- Co, slab model of the (111) surface, slab thickness of about 10 Å: GGA-PBEsol magnetic moment 1.7 μB/atom
- Dy₂TaNbO₈ (space group #3): HSE06 hybrid DFT magnetic moment 0.8 μB/atom
- Fe₂Ni₃ (space group #12): DFT-LDA magnetic moment 1.3 μB/atom [observed: Fe0.4Ni0.6 (alloy, Fm-3m): saturation moment per atom = 1.5 μB (magnetisation)]
- L10 MnGa(110) surface, film 5.7 angstroms in thickness: GGA-PBEsol magnetic moment 1.4 μB/atom